DFT results

compound	symmetry	system	functional	remark	maximum zone-center phonon frequency (no LO-TO splitting) [cm-1]	experimental value
ScAlN2	#123	-1.6% (110) biaxial strain	MACE-MPA-0 (machine-learned potential)	without LO-TO splitting	591	-
GeHfO4	#14	-	MACE-MPA-0 (machine-learned potential)	without LO-TO splitting	759	-
half-Heusler LuPtBi	-	-	LDA	without LO-TO splitting	134	-
4H-ZnS	-	under biaxial strain of -2.25% in the (0001) plane, other dimensions fixed	PBE+D3(BJ)	without LO-TO splitting	371	unstrained ZnS (F-43m): highest zone-centre phonon 277.5 cm⁻¹ (16 K, Raman scattering)
half-Heusler LuPtSb	-	-	r2SCAN	without LO-TO splitting	147	-
In2PAs	P-4m2	+1.2% biaxial strain in the (001) plane	PBE+D3	without LO-TO splitting	290	-
zincblende InAs	-	-	PBE	without LO-TO splitting	199	highest zone-centre phonon 216.3 cm⁻¹ (Raman line scan)
Y3InC	Pm-3m	+2.4% biaxial strain in the (110) plane, other dimensions held	PET-OMat-S (machine-learned potential)	without LO-TO splitting	307	-
theta-CuGa2	P4/mmm	+3% biaxial strain in the (001) plane	LDA	without LO-TO splitting	249	-
CaTiO3	#160	-	PBEsol	without LO-TO splitting	631	-
Ta5P6	#193	-	SevenNet-0 (machine-learned potential)	without LO-TO splitting	352	-
Hf2ZrSnO8	#6	-	SevenNet-l3i5 (machine-learned potential)	without LO-TO splitting	687	-
KCuTiN2	P-4m2	-	LDA	without LO-TO splitting	560	-
Ga2TeSe	P-6m2	+2.4% biaxial strain in the (0001) plane, other dimensions held	LDA	without LO-TO splitting	290	-
rock-salt GaN	Fm-3m	-	PBE+D3	without LO-TO splitting	236	GaN (F-43m): highest zone-centre phonon 552 cm⁻¹
ZrTaSi2	#25	-	PET-OMAD-S (machine-learned potential)	doubtful: it relaxed to a cell whose proportions differ from the given one's by over 8%; without LO-TO splitting	410	-